DFT results

formula & symmetry & case & theory & remark & result & lab value \\
\hline
monoclinic Sr$_6$Ru$_2$ZnO$_{12}$ & C2/m & ε$_{biax}$ = -1.2% in the (001) plane & PET-OMAD-S+D3(BJ) (machine-learned potential) & - & cell volume per atom 13.0 Å³/atom & - \\
GaN & - & sheet & HSE06@PBE & - & calculated direct band gap 3.826 eV & - \\
tetragonal HfZr$_2$TiS$_8$ & P$\bar{4}$2m & - & HSE06 & - & calculated VBM–CBM gap 1.55 eV & - \\
monoclinic AlBNP & Cm & - & rev-vdW-DF2 & - & formation energy per atom -0.44 eV per atom & - \\
TiSnS$_2$Se$_2$ & - & sheet & revPBE & - & density of states at the Fermi level 0.228 states/eV per atom & - \\
rhombohedral GaAlO$_3$ & R32 & ε$_{biax}$ = +1.5% in the (0001) plane & GW (G0W0@PBE) & - & calculated VBM–CBM gap 5.93 eV & GaAlO3 (alloy, R-3c): band gap 6.45 eV (film, XPS energy-loss onset) \\
monoclinic Pd$_2$SeS$_3$ & Pc & - & GGA-PBE & doubtful: it includes the strain energy of another functional's geometry & formation energy per atom -0.23 eV per atom & - \\
rhombohedral NiAg & R$\bar{3}$m & - & GGA-PBEsol & - & B$_0$ 162 GPa & - \\
monoclinic GeSi$_2$O$_6$ & C2 & ε$_{biax}$ = +1% in the (001) plane & GGA-PBEsol & - & calculated VBM–CBM gap 4.64 eV & - \\
monoclinic NaSb & P2$_1$/c & ε$_{biax}$ = -0.8% in the (100) plane & r²SCAN & - & lattice parameter along the a axis 6.806 Å; lattice constant b 6.285 Å; cell length c 12.38 Å; D$_{calc}$ 4.075 g/cm3; average nearest-neighbor distance 3.039 Å; shortest Na–neighbor distance in the first coordination shell 3.218 Å & NaSb (P21/c): a = 6.8, b = 6.34, c = 12.48 Å (experimental cell quoted from Crystal Structures 1, on the paper's own axes); unstrained NaSb (P21/c): density 4.03 g/cm³ (X-ray) \\
monoclinic ZrNiGe$_2$Si$_2$ & C2 & - & GGA-PBEsol & - & cell volume per atom 15.4 Å³/atom & - \\
half-Heusler YPdBi & F$\bar{4}$3m & - & PET-OMat-S (machine-learned potential) & without LO-TO splitting & maximum zone-center phonon frequency (no LO-TO splitting) 151 cm-1 & - \\
cubic perovskite CaMoO$_3$ & Pm$\bar{3}$m & external pressure of 2 GPa & GGA-PBE & doubtful & electronic DOS in a window of about ±0.2 eV centered on the Fermi energy 0.339 states/eV per atom & - \\
B11 TiCu & - & - & revTPSS & - & calculated VBM–CBM gap 0.00 eV & - \\
trigonal InBSb$_2$ & P3m1 & - & revPBE & - & electronic DOS in a window of about ±0.2 eV centered on the Fermi energy 0.262 states/eV per atom; avg. Fermi velocity v$_F$ 3.959 10⁵ m/s & - \\
rhombohedral Ge$_9$Sn & R3m & - & GFN1-xTB (tight binding) & - & electronic DOS in a window of about ±0.2 eV centered on the Fermi energy 0.052 states/eV per atom & - \\
ZrSn2S3Se3 & - & sheet & r²SCAN & - & CBM depth below vacuum 5.71 eV & - \\
GaS & - & sheet, +1.5% in-plane uniaxial strain perpendicular to the shortest lattice vector & HSE06@PBE & - & ionization energy 6.76 eV & - \\
ZrTiSnSe$_6$ & - & sheet, ε$_{biax}$ = +2.4% in plane & LAK & - & ionization energy 6.27 eV & - \\
monoclinic CoNiGeSi & P2$_1$ & biaxially strained by +3% in the (010) plane, cell otherwise fixed & MACE-MPA-0 (machine-learned potential) & - & strain energy 21.90 meV/atom; average in-plane normal stress (+ tensile, − compressive) 8.755 GPa & - \\
thortveitite-type Mn$_2$V$_2$O$_7$ & - & - & GGA-PBE & - & largest local magnetic moment (spin contribution) 4.234 μ_B & Mn2V2O7 (alpha, triclinic, P-1): ordered moment 5.19 μB (single crystal, for Mn, 4 K, single-crystal neutron diffraction refinement) \\
trigonal MgCdPI & P3m1 & ε$_{biax}$ = -1% in the (0001) plane & LDA & - & cell volume per atom 28.9 Å³/atom & - \\
orthorhombic tridymite (SiO2) & C2221 & +1.5% uniaxial strain along [100], other dimensions held & GGA-PBE & - & strain energy 0.604 meV/atom; uniaxial stress (+ tensile, − compressive) 0.958 GPa & - \\
ZrTiO4 & I-4m2 & +3% uniaxial strain along [001] & CHGNet 0.3.0 (machine-learned potential) & - & lowest Γ-point phonon frequency excluding acoustic modes (imaginary reported as negative) -169.9 cm-1 & - \\